Computed values

r²SCAN+rVV10 gives NbTaW3 (I4mm, #107) a volume of 16.5 Å³/atom.
DFT (r2SCAN) predicts that ordered In0.75Al0.25Bi (P-4m2, #115) has a volume of 36.9 Å³/atom.
DFT (PBEsol) gives AlMoO4 (Cmmm, #65) a volume of 9.8 Å³/atom.
HSE06+D3(BJ) gives Se4SnTi (C2/m, #12) (-1.2% equibiaxial strain in (100)) a volume of 22.5 Å³/atom.
PET-OMAD-S (machine-learned potential) gives ordered Sc2Hf0.5Ti0.5Ir3 (C2/m, #12) a volume of 16.1 Å³/atom.
r²SCAN+rVV10 predicts that Ni5ZnSe (P4/mmm) has a volume of 11.9 Å³/atom.
BEEF-vdW predicts that Rh5Ta3 (Cmmm, #65) (-0.8% equibiaxial strain in (001)) has a volume of 15.5 Å³/atom.
DFT (r2SCAN) predicts that Lu2NSn (R-3m, #166) has a volume of 19.0 Å³/atom.
MACE-MPA-0 (machine-learned potential) predicts that Sc3GaC (P63/mmc) has a volume of 18.0 Å³/atom.
DFT (PBEsol) gives Co9Ta2Ti (P-3m1, #164) (+1.5% equibiaxial strain in (0001)) a volume of 11.6 Å³/atom.
PET-OMat-S (machine-learned potential) predicts that PbSn2Te3 (P6322, #182) has a volume of 34.4 Å³/atom.
DFT (PBEsol) predicts that Bi2S5Sn2 (Cm, #8) has a volume of 25.9 Å³/atom.
DFT (r2SCAN) gives Pb2GeSi7 (Imm2) a volume of 23.7 Å³/atom.
DFT (LDA) gives rock-salt FNa a volume of 11.5 Å³/atom. In the lab, it shows a volume of 12.44 Å³/atom (303 K, diffraction).
PET-MAD-S 1.6 (machine-learned potential) predicts that Nb2WMo (Fm-3m) has a volume of 17.0 Å³/atom.
SevenNet-l3i5 (machine-learned potential) gives FLuO3Se (P21/m, #11) a volume of 16.2 Å³/atom.